Calculated properties

rev-vdW-DF2 predicts that monoclinic hafnium zirconium niobium sulfide (HfZr2NbS8) [C2/m] has a mean atomic volume of 21.3 Å^3/atom.
PET-OMat-S (machine-learned potential) gives monoclinic Hg3Zn3SeS3Te2 [Cm] a mean atomic volume of 27.2 Å^3/atom.
In the lab, K3BP2 (C2/c) shows a volume of 29.20 Å³/atom (diffraction). DFT (PBEsol) predicts that monoclinic K3BP2 [C2/c] has a mean atomic volume of 28.1 Å^3/atom.
TM predicts that Be2Hf [P6/mmm] has a mean atomic volume of 12.8 Å^3/atom.
DFT (r2SCAN) predicts that In2Al6AsPSb6 [Cm] has a mean atomic volume of 28.7 Å^3/atom.
PET-OMAD-S (machine-learned potential) gives rhombohedral AlBN2 [R3m] a mean atomic volume of 8.2 Å^3/atom.
r²SCAN+rVV10 gives Ge2SbSe3 [P21/m] a mean atomic volume of 25.9 Å^3/atom.
optPBE-vdW gives monoclinic Sn4Se3SC4N4F4 [Pm] a mean atomic volume of 21.3 Å^3/atom.
PET-MAD-S 1.6 (machine-learned potential) gives cubic cesium potassium iridium hydride (Cs2KIrH6) [Fm-3m] a mean atomic volume of 17.6 Å^3/atom.
DFT (PBEsol) predicts that Cs2CdAsH [P21/m] has a mean atomic volume of 33.2 Å^3/atom.
PBEsol+D3(BJ) gives Ba3BiAsS8 [P3m1] a mean atomic volume of 26.0 Å^3/atom.
DFT (r2SCAN) gives Y2NiIn [P4/mmm] a mean atomic volume of 22.9 Å^3/atom.
PET-OMat-S (machine-learned potential) gives rhombohedral rubidium silver fluoride (RbAgF2) [R-3m] a mean atomic volume of 26.6 Å^3/atom.
PET-OMAD-S (machine-learned potential) gives monoclinic Cd3PbSnSe2Te3 [C2] a mean atomic volume of 27.0 Å^3/atom.
DFT (r2SCAN) predicts that orthorhombic Ca-Mg-Cu compound CaMgCu [Pbcm] has a mean atomic volume of 23.0 Å^3/atom.
PET-OMat-S (machine-learned potential) predicts that tetragonal ordered Mg0.5Zn0.5Se [I-42d] has a mean atomic volume of 25.3 Å^3/atom.
r²SCAN+D3(BJ) gives monoclinic rubidium lithium zinc oxide (RbLiZnO2) [C2/m] a mean atomic volume of 13.4 Å^3/atom.
DFT (PBEsol) gives monoclinic Zr2N2O [C2/m] a mean atomic volume of 12.0 Å^3/atom.
DFT (PBEsol) predicts that cubic niobium bismuth antimonide (Nb6BiSb) [Pm-3] has a mean atomic volume of 18.3 Å^3/atom.
hybrid DFT (HSE06) gives BaSr3Hf2Se8 [Pm] a mean atomic volume of 31.6 Å^3/atom.
DFT (PBEsol) predicts that monoclinic Bi2OS2 [C2/m] has a mean atomic volume of 22.6 Å^3/atom.
DFT (PBEsol) predicts that Ir3B2 [Fdd2] has a mean atomic volume of 11.7 Å^3/atom.
hybrid DFT (HSE06) gives Al2MoW4 [R-3m] a mean atomic volume of 15.6 Å^3/atom.
DFT (PBEsol) gives Rb6TeSe5 [P31m] a mean atomic volume of 38.7 Å^3/atom.
DFT (r2SCAN) predicts that Y3AgZn2 [P4/mmm] has a mean atomic volume of 23.0 Å^3/atom.
r²SCAN+rVV10 predicts that Nb8Pb [I4/mmm] has a mean atomic volume of 18.6 Å^3/atom.
hybrid DFT (HSE06) gives monoclinic yttrium selenide (Y2Se3) [C2/c] a mean atomic volume of 28.8 Å^3/atom.
DFT (r2SCAN) gives monoclinic Sn2SiSe2S2 [Cm] a mean atomic volume of 28.9 Å^3/atom.
HISS+SOC gives monoclinic ordered In0.75Ga0.25Sb0.25As0.75 [Pm] a mean atomic volume of 29.3 Å^3/atom.
DFT (r2SCAN) gives orthorhombic ordered Sr1.5Ca0.5RhAgN [Fmmm] a mean atomic volume of 21.5 Å^3/atom.
DFT (r2SCAN) gives IrIn2 [I4/mcm] a mean atomic volume of 20.2 Å^3/atom.
As measured, Mg4Ta2O9 (P-3c1) has a volume of 10.82 Å³/atom (diffraction). MACE-MPA-0 (machine-learned potential) gives corundum-type Mg4Ta2O9 [P-3c1] a mean atomic volume of 11.2 Å^3/atom.